Calculated properties

With DFT (PBEsol), we obtain for beta-silver iodide (space group P6₃mc) an elastic constant C33 of 48.47 GPa, an elastic constant C44 of 5.48 GPa, a Poisson's ratio (Hill average) of 0.412, a longitudinal speed of sound in a polycrystal of 2.711 km/s, a transverse speed of sound in a polycrystal of 1.047 km/s and an elastic Debye temperature of 109.7 K. Experiment gives it a C33 of 35.4 GPa (wurtzite, 298 K), a C44 of 3.73 GPa (β, single crystal, 298 K, constant electric field), a Poisson's ratio of 0.4 (β) and a Debye temperature of 116 K (β, single crystal). Experiment gives AgI (B3, F-43m) a transverse speed of sound of 0.86 km/s (polycrystal). Experiment gives AgI (phase not stated) a longitudinal speed of sound of 2.29 km/s (298 K).

Calculations on CaCdBiF (space group P4/nmm) with DFT (PBEsol) yield an elastic constant C33 of 61.56 GPa, an elastic constant C44 of 17.15 GPa, a Poisson's ratio (Hill average) of 0.325, a longitudinal speed of sound in a polycrystal of 3.167 km/s, a transverse speed of sound in a polycrystal of 1.614 km/s and an elastic Debye temperature of 191.8 K.

Calculations on Mg3Sb2 (space group P-3m1) (on the lattice of Mg3Bi2) with DFT (r2SCAN) yield an elastic constant C33 of 69.76 GPa, an elastic constant C44 of 8.12 GPa, a Poisson's ratio (Hill average) of 0.374, a longitudinal speed of sound in a polycrystal of 3.558 km/s, a transverse speed of sound in a polycrystal of 1.597 km/s and an elastic Debye temperature of 176.8 K. In the lab, unstrained Mg3Sb2 (P-3m1) shows a longitudinal speed of sound of 3.79 km/s, a transverse speed of sound of 1.984 km/s (polycrystal, resonant ultrasound spectroscopy) and a Debye temperature of 241 K (single crystal, calorimetric, T^3 term of low-temperature heat capacity).

With DFT (LDA), we obtain for ilmenite-type magnesium metastannate an elastic constant C33 of 243.1 GPa, an elastic constant C44 of 77.80 GPa, a Poisson's ratio (Hill average) of 0.282, a longitudinal speed of sound in a polycrystal of 6.901 km/s, a transverse speed of sound in a polycrystal of 3.805 km/s and an elastic Debye temperature of 568.0 K.

With DFT (LDA), we obtain for BaAg₂Se₂ (space group I4/mmm) an elastic constant C33 of 104.9 GPa, an elastic constant C44 of 21.09 GPa, a Poisson's ratio (Hill average) of 0.329, a longitudinal speed of sound in a polycrystal of 3.708 km/s, a transverse speed of sound in a polycrystal of 1.874 km/s and an elastic Debye temperature of 218.8 K.

With DFT (PBE), we obtain for HfNbN₂ (space group P4/mmm) an elastic constant C33 of 598.0 GPa, an elastic constant C44 of 101.2 GPa, a Poisson's ratio (Hill average) of 0.286, a longitudinal speed of sound in a polycrystal of 6.557 km/s, a transverse speed of sound in a polycrystal of 3.590 km/s and an elastic Debye temperature of 533.2 K.

Calculations on MgCdTe₂ (space group R3m) with DFT (PBE) yield an elastic constant C33 of 57.26 GPa, an elastic constant C44 of 11.18 GPa, a Poisson's ratio (Hill average) of 0.335, a longitudinal speed of sound in a polycrystal of 3.355 km/s, a transverse speed of sound in a polycrystal of 1.670 km/s and an elastic Debye temperature of 170.0 K.

With DFT (PBEsol), we obtain for ScAl3O6 (space group R3) an elastic constant C33 of 355.3 GPa, an elastic constant C44 of 117.2 GPa, a Poisson's ratio (Hill average) of 0.268, a longitudinal speed of sound in a polycrystal of 9.750 km/s, a transverse speed of sound in a polycrystal of 5.486 km/s and an elastic Debye temperature of 866.0 K.

With DFT (PBE), we obtain for HfRuPtSi₂ (space group I-4m2) an elastic constant C33 of 351.8 GPa, an elastic constant C44 of 66.73 GPa, a Drude plasma energy (mean over directions) of 4.884 eV, a Drude plasma energy (in the basal plane) of 4.289 eV, a Drude plasma energy (along c) of 5.897 eV and a resistivity times mean free path, ρλ (mean over directions) of 13.35 10⁻¹⁶ Ω m².

Calculations on InGaSe₂ (space group R3m) with DFT (LDA) yield an elastic constant C33 of 40.54 GPa, an elastic constant C44 of 12.15 GPa and a Poisson's ratio (Hill average) of 0.271.

Calculations on ScInN₂ (space group P4/mmm) with DFT (PBE) yield an elastic constant C33 of 275.7 GPa and an elastic constant C44 of 125.7 GPa.

With DFT (PBEsol), we obtain for BaPbSn₂O₆ (space group P4/mmm) an elastic constant C33 of 287.6 GPa and an elastic constant C44 of 84.93 GPa.

With DFT (PBEsol), we obtain for NaLiS (space group P6₃/mmc) an elastic constant C33 of 31.16 GPa, an elastic constant C44 of 25.29 GPa, a Poisson's ratio (Hill average) of 0.222, a longitudinal speed of sound in a polycrystal of 5.705 km/s, a transverse speed of sound in a polycrystal of 3.411 km/s and an elastic Debye temperature of 433.1 K.

With DFT (PBE), we obtain for ScGaN2 (space group P3m1) (on the lattice of InGaN2) an elastic constant C33 of 199.3 GPa, an elastic constant C44 of 46.16 GPa, a Poisson's ratio (Hill average) of 0.286, a longitudinal speed of sound in a polycrystal of 6.815 km/s, a transverse speed of sound in a polycrystal of 3.728 km/s and an elastic Debye temperature of 514.7 K.

Calculations on InTe (space group P63/mmc) with PBE+D3(BJ) yield an elastic constant C33 of 35.40 GPa and an elastic constant C44 of 8.84 GPa.

With PBE+D3(BJ), we obtain for 1T-hafnium disulfide (space group P-3m1) an elastic constant C33 of 44.48 GPa and an elastic constant C44 of 12.54 GPa.

Calculations on wurtzite InP (space group P63mc) with vdW-DF-C09 yield an elastic constant C33 of 124.7 GPa, an elastic constant C44 of 24.23 GPa, a Poisson's ratio (Hill average) of 0.300, a Vickers hardness (empirical estimate) of 4.466 GPa, a longitudinal speed of sound in a polycrystal of 4.722 km/s and a transverse speed of sound in a polycrystal of 2.522 km/s. Measurements on InP (F-43m) find a longitudinal speed of sound of 5.13 km/s. Measurements on InP (sphalerite, F-43m) find a Knoop hardness of 535 kgf/mm², or 5.25 GPa (H15 load). Measurements on InP (zincblende, F-43m) find a Poisson's ratio of 0.369 (300 K, stress and strain within {111} plane; derived from measured elastic constants, ultrasonic wave velocity) and a transverse speed of sound of 3.103 km/s (300 K, one of two shear modes).

With DFT (PBEsol), we obtain for B₂SbAs (space group P-4m2) an elastic constant C33 of 230.6 GPa, an elastic constant C44 of 119.3 GPa, a Poisson's ratio (Hill average) of 0.170, a Vickers hardness (empirical estimate) of 15.34 GPa, a longitudinal speed of sound in a polycrystal of 6.659 km/s and a transverse speed of sound in a polycrystal of 4.199 km/s.

With rev-vdW-DF2, we obtain for Sb₂Te₂S (space group R3m) an elastic constant C33 of 56.71 GPa, an elastic constant C44 of 38.47 GPa and a Poisson's ratio (Hill average) of 0.253.

With DFT (r2SCAN), we obtain for In5GaN6 (space group P31m) an elastic constant C33 of 250.4 GPa, an elastic constant C44 of 56.68 GPa, a Poisson's ratio (Hill average) of 0.313, a Vickers hardness (empirical estimate) of 9.577 GPa, a longitudinal speed of sound in a polycrystal of 5.847 km/s and a transverse speed of sound in a polycrystal of 3.053 km/s.

With DFT (PBEsol), we obtain for RbClF2 (space group R-3m) an elastic constant C33 of 53.10 GPa, an elastic constant C44 of 11.24 GPa, a Poisson's ratio (Hill average) of 0.295, a longitudinal speed of sound in a polycrystal of 3.184 km/s, a transverse speed of sound in a polycrystal of 1.718 km/s and an elastic Debye temperature of 214.1 K.

With DFT (LDA), we obtain for Ti₂SSe₃ (space group P3m1) an elastic constant C33 of 56.86 GPa and an elastic constant C44 of 20.37 GPa.

With DFT (PBEsol), we obtain for Pb2SeTe (space group R-3m) an elastic constant C33 of 69.58 GPa, an elastic constant C44 of 46.36 GPa, a Poisson's ratio (Hill average) of 0.257, a longitudinal speed of sound in a polycrystal of 3.223 km/s, a transverse speed of sound in a polycrystal of 1.843 km/s and an elastic Debye temperature of 194.5 K.

Calculations on SnSeTe (space group P3m1) with DFT (LDA) yield an elastic constant C33 of 75.29 GPa and an elastic constant C44 of 12.37 GPa.

With PBE+D3(BJ), we obtain for HfSnSe₄ (space group P-3m1) an elastic constant C33 of 38.90 GPa, an elastic constant C44 of 10.32 GPa and a Poisson's ratio (Hill average) of 0.239.

Calculations on CsNaF₂ (space group P4/mmm) with DFT (PBE) yield an elastic constant C33 of 52.59 GPa and an elastic constant C44 of 9.83 GPa.

Calculations on MgZnS₂ (space group R-3m) with DFT (PBE) yield an elastic constant C33 of 151.6 GPa, an elastic constant C44 of 33.82 GPa, a Poisson's ratio (Hill average) of 0.293, a longitudinal speed of sound in a polycrystal of 5.979 km/s, a transverse speed of sound in a polycrystal of 3.237 km/s and an elastic Debye temperature of 416.3 K.

Calculations on rhombohedral germanium selenide (space group R3m) with DFT (PBEsol) yield an elastic constant C33 of 58.87 GPa, an elastic constant C44 of 45.85 GPa, a Poisson's ratio (Hill average) of 0.210, a longitudinal speed of sound in a polycrystal of 4.115 km/s, a transverse speed of sound in a polycrystal of 2.493 km/s and an elastic Debye temperature of 293.6 K.

With DFT (PBE), we obtain for Pb₂CdSeTe₂ (space group P-3m1) an elastic constant C33 of 62.78 GPa, an elastic constant C44 of 18.75 GPa, a Poisson's ratio (Hill average) of 0.326, a longitudinal speed of sound in a polycrystal of 2.966 km/s, a transverse speed of sound in a polycrystal of 1.509 km/s and an elastic Debye temperature of 159.8 K.

Calculations on SnPbZr₂O₆ (space group P4/mmm) with DFT (PBE) yield an elastic constant C33 of 295.4 GPa, an elastic constant C44 of 58.38 GPa, a Poisson's ratio (Hill average) of 0.295, a longitudinal speed of sound in a polycrystal of 6.103 km/s, a transverse speed of sound in a polycrystal of 3.289 km/s and an elastic Debye temperature of 447.2 K.

Calculations on Sb₂SeTe₂ (space group R3m) with PBE+D3(BJ) yield an elastic constant C33 of 53.51 GPa, an elastic constant C44 of 37.63 GPa and a Poisson's ratio (Hill average) of 0.241.

With AM05, we obtain for Rb₃K₃Cu₂O₂ (space group P-4m2) an elastic constant C33 of 41.54 GPa and an elastic constant C44 of 9.97 GPa.